{"compound": "double perovskite barium lutetium tantalate", "method": "BEEF-vdW", "cell volume per atom [Å3/atom]": 15.2}
{"compound": "Sr2CoPdN", "space_group": "P4/mmm", "method": "DFT (r2SCAN)", "cell volume per atom [Å3/atom]": 20.2}
{"compound": "LaRhCo2", "space_group": "R-3m", "method": "optB86b-vdW", "remark": "doubtful: it includes the strain energy of another functional's geometry", "formation energy [eV per atom]": -0.12}
{"compound": "ordered In0.5Sc0.25Ga0.25N", "space_group": "R3m, no. 160", "method": "DFT (PBEsol)", "lowest ω_opt(Γ) (< 0 if imaginary) [1/cm]": 90.95, "κ_l,avg (300 K) [W/(m·K)]": 3.908, "κ_ph(300 K) perpendicular to the c axis [W/(m·K)]": 4.375, "orientation-averaged phonon thermal conductivity at 300 K for isotopically pure material [W/(m·K)]": 3.914}
{"compound": "BaPt3Ge2", "space_group": "P6/mmm", "method": "DFT (r2SCAN)", "direction-averaged ω_p [eV]": 5.453, "intraband plasma frequency ω_p (E ∥ ab) [eV]": 4.134, "Drude plasma energy ħω_p along the c axis [eV]": 7.418, "ρ × λ (directional average) [10⁻¹⁶ Ω m²]": 13.20, "(ρλ)_ab [10⁻¹⁶ Ω m²]": 18.45, "ρλ along the c-axis [10⁻¹⁶ Ω m²]": 8.420}
{"compound": "Al2Hf2O7", "space_group": "C2/m", "method": "MACE-MPA-0 (machine-learned potential)", "formation energy [eV per atom]": -3.26}
{"compound": "ordered Hg0.8Cd0.2S", "space_group": "R3m, no. 160", "method": "hybrid DFT (HSE06)", "theoretical electronic band gap [eV]": 0.62}
{"compound": "LaScTa2O8", "space_group": "C2", "method": "PBE0-1/3", "cell volume per atom [Å3/atom]": 12.3}
{"compound": "HfCr2N", "space_group": "P4/nmm", "method": "DFT (PBEsol)", "C33 [GPa]": 458.6, "C44 [GPa]": 12.89, "ν_VRH": 0.378}
{"compound": "Hg7S6Se", "space_group": "R3m, no. 160", "method": "HSEsol+SOC", "theoretical electronic band gap [eV]": 0.00}
{"compound": "Sc2Cu2C (scandium copper carbide)", "space_group": "R-3m, no. 166", "system": "with the lattice vectors of Sc2Ag2C", "method": "DFT (r2SCAN)", "ρλ along the c-axis [10⁻¹⁶ Ω m²]": 47.78}
{"compound": "YGaO3 (yttrium gallium oxide)", "space_group": "R3c, no. 161", "method": "BLYP", "remark": "doubtful: it includes the strain energy of another functional's geometry", "E_mix (ref. Ga2O3 and Y2O3, both R-3c) [meV per atom]": 43.76}
{"compound": "intermetallic PdSn2", "space_group": "Fm-3m, no. 225", "system": "+3% strain applied along the [001] axis", "experiment": "unstrained PdSn2 (I41/acd): volume = 21.37 Å³/atom (diffraction)", "method": "DFT (PBEsol)", "cell volume per atom [Å3/atom]": 22.5}
{"compound": "intermetallic ScRhPtAu", "space_group": "Pmmm, no. 47", "method": "r²SCAN-L", "remark": "doubtful: it includes the strain energy of another functional's geometry", "formation energy [eV per atom]": -0.77}
{"compound": "BaSrMgMoO6", "space_group": "F-43m, no. 216", "system": "at 20 gigapascals", "method": "hybrid DFT (HSE06)", "theoretical electronic band gap [eV]": 3.59}
{"compound": "ordered Nb0.5Ta0.5B", "space_group": "Pmc21, no. 26", "method": "r²SCAN+SOC", "mean density of states in a window of roughly ±0.2 eV centred on E_F [states/eV per atom]": 0.192}